First-principles data

crystal	symmetry	theory	atomic volume [A^3/atom]	expt.
zinc-blende manganese(II) sulfide	-	r2SCAN+rVV10	21.0	volume 21.95 Å³/atom (diffraction)
ScAl₃C₂O₂	P3m1, trigonal	r2SCAN+rVV10	11.5	-
RbPd₃Pb₂	P6/mmm, hexagonal	r²SCAN	23.9	-
Cs₂Ti₂Sb₂O	C2/m, monoclinic	r²SCAN	32.4	-